First-principles data

CsPbF3 in R3c; PET-MAD-S 1.6 (machine-learned potential); volume per atom 22.1 Å3/atom [measured: volume = 21.84 Å³/atom (diffraction)]
Al2B3N4P in Cm, 4.5 GPa; rev-vdW-DF2; longest B–X distance (X = first-shell neighbor) 1.404 Å; volume strain εV -5.900 %
ordered Mg0.2Zn0.8O in Cm, (100) in-plane biaxial strain of -2%; DFT-PBE; computed min. direct gap 1.052 eV [measured: Mg0.2Zn0.8O (alloy, Fm-3m): smallest direct gap = 4.73 eV (film, abstract says band gap)]
HfPtSe4 in P2/m, 2 GPa; PET-OMAD-S+D3(BJ) (machine-learned potential); volume per atom 19.9 Å3/atom
Sn3SiC4 in P-43m; DFT-PBEsol (remark: doubtful: the k-points may have missed a band edge, or a crossing of bands); conduction-band effective mass 0.72 mₑ
FeCoPd in P3m1; MACE-MPA-0 (machine-learned potential); volume per atom 13.1 Å3/atom
YTe in P-6m2; PET-OMAD-S (machine-learned potential); G_Hill 41.68 GPa; Hill-averaged Young's modulus 102.7 GPa; c11 99.40 GPa; c12 29.60 GPa; c13 48.52 GPa; c33 140.7 GPa
LaScO3 in P3m1; SCAN; mh* (harmonic average over directions) 1.950 mₑ
C11b MoSi2, 8 GPa; PET-OMat-S (machine-learned potential); volume per atom 13.1 Å3/atom [measured: MoSi2 (I4/mmm) at ambient pressure: volume = 13.42 Å³/atom (diffraction)]
orthorhombic GdTiO3; PBE+U; E_form -3.58 eV per atom
ordered MgHf0.5Ti0.5O3 in P4/mmm; MACE-MPA-0 (machine-learned potential); lowest optical-branch frequency at the BZ center (negative for an imaginary mode) -226.1 1/cm
HfSnS2Se2, atomically thin sheet, +1.5% in-plane uniaxial strain perpendicular to the shortest lattice vector; PBE+SOC; computed bandgap energy 0.00 eV
Mn4FeGe3 in P-31m; DFT-PBE; maximum local spin moment 3.090 μ_B
MnFe3 in C2/m, uniaxial strain ∥ [100]: +0.75%; MEAM (force field); volume per atom 12.0 Å3/atom
Zr2Fe4SnC in P4/mmm; DFT-PBEsol; volume per atom 12.9 Å3/atom
ordered CrP0.5As0.5 in Pmn2_1; MACE-MPA-0 (machine-learned potential) (remark: without LO-TO splitting); highest phonon wavenumber at q = 0 (without LO–TO splitting) 319 1/cm
B1 LiF; PBE+D4; E_form -3.01 eV per atom [measured: formation enthalpy = -3.192 eV/atom (298 K)]
B32 LiZn; RPBE; volume per atom 15.4 Å3/atom [measured: volume = 15.14 Å³/atom (diffraction)]
VGe3 in Pm-3n, uniaxial strain ∥ [111]: +0.75%; DFT-PBEsol; volume per atom 15.8 Å3/atom
ordered CdSn0.5Ge0.5O3 in R3, (0001) in-plane biaxial strain of +1.6%; DFT (LDA); mh* (harmonic average over directions) 2.711 mₑ
ordered Cu3Ta0.5Nb0.5Te4 in P-42m; PET-MAD-S 1.6 (machine-learned potential) (remark: without LO-TO splitting); highest phonon wavenumber at q = 0 (without LO–TO splitting) 260 1/cm
1T-TaSe2 in P-3m1, -3% biaxial strain in the (0001) plane; r2SCAN+rVV10 (remark: without LO-TO splitting); highest phonon wavenumber at q = 0 (without LO–TO splitting) 280 1/cm
Li2CuTeS3I in Cm, (010) in-plane biaxial strain of +2%; DFT-PBEsol; mh* (harmonic average over directions) 0.731 mₑ
H2CdGeO4 in Pm, (001) in-plane biaxial strain of +0.5%; DFT-PBEsol; conduction-band effective mass 0.25 mₑ
YPbPI2 in P-6m2; DFT-r2SCAN (remark: doubtful); mh* (harmonic average over directions) 1.262 mₑ
ordered In0.5Ga0.5N in Cm, uniaxial strain ∥ [010]: -1%; SevenNet-l3i5 (machine-learned potential); volume per atom 13.8 Å3/atom
Ga3Al4P7 in R3m, R3m order with 29% unlike pairs; DFT-HSE06 (remark: doubtful: it includes the strain energy of another functional's geometry); total energy with respect to the R3m configuration with 43% unlike-atom pairs -0.568 meV per atom
LiCu3In2 in P6_3/mmc; PW91 (remark: doubtful: it includes the strain energy of another functional's geometry); total energy with respect to the P-3m1-ordered phase -8.528 meV per atom
tetragonal spinel Mn3O4; DFT-HSE06 (remark: not the ground state); magnetic moment 1.86 μB/atom [measured: saturation moment per atom = 0.2643 μB (spinel, single crystal, magnetometry)]
Na2Mn2CS in P4mm; DFT-PBEsol; volume per atom 17.8 Å3/atom
TiCo6Ge3Si3 in P-6m2; PET-OMat-S (machine-learned potential); G_Hill 114.3 GPa; Hill-averaged Young's modulus 284.3 GPa; c11 314.8 GPa; c12 93.80 GPa; c13 103.6 GPa; c33 454.8 GPa
ordered In0.75Ga0.25Se0.75S0.25 in P3m1; DFT-PBE; conduction-band effective mass 0.09 mₑ